First-principles data

| Compound | Symmetry | experiment | Functional | Remark | Result |
|---|---|---|---|---|---|
| calcium manganite | #140 | CaMnO3 (perovskite, Pnma): ordered moment = 2.6 μB (for Mn, neutron diffraction) | r2SCAN+U | - | largest local moment 2.52 μB; magnetisation μ0M 0.00 T; energy of the lowest non-ferromagnetic order relative to the ferromagnetic state -39 meV per magnetic atom |
| CoCrAsO6 | #102 | - | DFT-PBE | - | largest local moment 1.71 μB; magnetisation μ0M 0.28 T; absolute value of the spin polarization at EF 100 %; energy of the lowest non-ferromagnetic order relative to the ferromagnetic state 7 meV per magnetic atom |
| Cr2O3F | P1 | - | r2SCAN+U | - | largest local moment 2.27 μB; magnetisation μ0M 0.98 T; absolute value of the spin polarization at EF 100 %; energy of the lowest non-ferromagnetic order relative to the ferromagnetic state 20 meV per magnetic atom |
| BiCu2Pd4O8 | #139 | - | DFT (r2SCAN) | - | largest local moment 0.59 μB; magnetisation μ0M 0.16 T; energy of the lowest non-ferromagnetic order relative to the ferromagnetic state 14 meV per magnetic atom |
| K2CuCrF6 | #225 | - | r2SCAN+rVV10 | - | largest local moment 2.48 μB; magnetisation μ0M 0.00 T; energy of the lowest non-ferromagnetic order relative to the ferromagnetic state -1 meV per magnetic atom |
| Co2ReSn | #225 | - | DFT (r2SCAN) | - | largest local moment 1.69 μB; magnetisation μ0M 1.03 T; absolute value of the spin polarization at EF 87 %; energy of the lowest non-ferromagnetic order relative to the ferromagnetic state 141 meV per magnetic atom |
| orthorhombic FeV2O4 | - | FeV2O4 (spinel, Fd-3m): saturation moment per atom = 0.279 μB (4.2 K) | r2SCAN+U | - | largest local moment 3.32 μB; magnetisation μ0M 0.00 T; energy of the lowest non-ferromagnetic order relative to the ferromagnetic state -38 meV per magnetic atom |
| Hg2AlCrF5 | Cmmm | - | r2SCAN+U | - | largest local moment 2.98 μB; magnetisation μ0M 0.00 T; energy of the lowest non-ferromagnetic order relative to the ferromagnetic state -53 meV per magnetic atom |
| ZrFe3CoP2 | #160 | - | DFT (r2SCAN) | - | largest local moment 2.85 μB; magnetisation μ0M 0.00 T; absolute value of the spin polarization at EF 0.0 %; energy of the lowest non-ferromagnetic order relative to the ferromagnetic state -41 meV per magnetic atom |
| MnTiWO6 | #102 | - | r2SCAN+U | - | largest local moment 4.12 μB; magnetisation μ0M 0.00 T; energy of the lowest non-ferromagnetic order relative to the ferromagnetic state -2 meV per magnetic atom |
| EuCo2Ga3 | #63 | - | DFT-PBE | - | largest local moment 6.71 μB; magnetisation μ0M 0.00 T; absolute value of the spin polarization at EF 0.0 %; energy of the lowest non-ferromagnetic order relative to the ferromagnetic state -2 meV per magnetic atom |
| Be4CrO5 | #131 | - | r2SCAN+U | - | largest local moment 2.77 μB; magnetisation μ0M 0.00 T; energy of the lowest non-ferromagnetic order relative to the ferromagnetic state -489 meV per magnetic atom |
| Mn6Ru2Zn | #139 | - | DFT (r2SCAN) | - | largest local moment 3.68 μB; magnetisation μ0M 0.00 T; absolute value of the spin polarization at EF 0.0 %; energy of the lowest non-ferromagnetic order relative to the ferromagnetic state -294 meV per magnetic atom |
| CaMn4O8 | #2 | - | r2SCAN+U | - | largest local moment 3.34 μB; magnetisation μ0M 0.00 T; energy of the lowest non-ferromagnetic order relative to the ferromagnetic state -14 meV per magnetic atom |
| Sr2FeO3Cl | P4/nmm | ordered moment = 3.93 μB (for Fe, at 4 K, by neutron diffraction, on a powder) | r2SCAN+U | - | largest local moment 3.77 μB; magnetisation μ0M 0.00 T; energy of the lowest non-ferromagnetic order relative to the ferromagnetic state -187 meV per magnetic atom |
| Ac2NiVO6 | #12 | - | DFT (r2SCAN) | the magnetic order is undecided | largest local moment 1.62 μB; magnetisation μ0M 0.28 T; energy of the lowest non-ferromagnetic order relative to the ferromagnetic state 1 meV per magnetic atom |
| Co3TeSe2 | #59 | - | DFT (r2SCAN) | - | largest local moment 2.05 μB; magnetisation μ0M 0.00 T; absolute value of the spin polarization at EF 0.0 %; energy of the lowest non-ferromagnetic order relative to the ferromagnetic state -52 meV per magnetic atom |
| VRh3Ge2 | #11 | - | DFT (r2SCAN) | - | largest local moment 1.86 μB; magnetisation μ0M 0.00 T; absolute value of the spin polarization at EF 0.0 %; energy of the lowest non-ferromagnetic order relative to the ferromagnetic state -9 meV per magnetic atom |
| K6Ni5Mn6O23 | #1 | - | r2SCAN+U | the magnetic order is undecided | largest local moment 2.64 μB; magnetisation μ0M 0.32 T |
| KCoP | #129 | - | DFT (r2SCAN) | - | largest local moment 0.48 μB; magnetisation μ0M 0.00 T; absolute value of the spin polarization at EF 0.0 %; energy of the lowest non-ferromagnetic order relative to the ferromagnetic state -0.8 meV per magnetic atom |
| EuMo6S8 | #148 | - | DFT-PBE | - | largest local moment 6.60 μB; magnetisation μ0M 0.27 T; absolute value of the spin polarization at EF 33 %; energy of the lowest non-ferromagnetic order relative to the ferromagnetic state 0.0 meV per magnetic atom |
| La8Mg3NiMn4O24 | #148 | - | r2SCAN+rVV10 | - | largest local moment 2.50 μB; magnetisation μ0M 0.20 T; energy of the lowest non-ferromagnetic order relative to the ferromagnetic state -4 meV per magnetic atom |
| KMn4NCl6 | #6 | - | r2SCAN+U | - | largest local moment 3.91 μB; magnetisation μ0M 0.00 T; energy of the lowest non-ferromagnetic order relative to the ferromagnetic state -125 meV per magnetic atom |
| MnNi4Sn | #216 | - | DFT (r2SCAN) | - | largest local moment 3.97 μB; magnetisation μ0M 0.85 T; absolute value of the spin polarization at EF 52 %; energy of the lowest non-ferromagnetic order relative to the ferromagnetic state 126.4 meV per magnetic atom |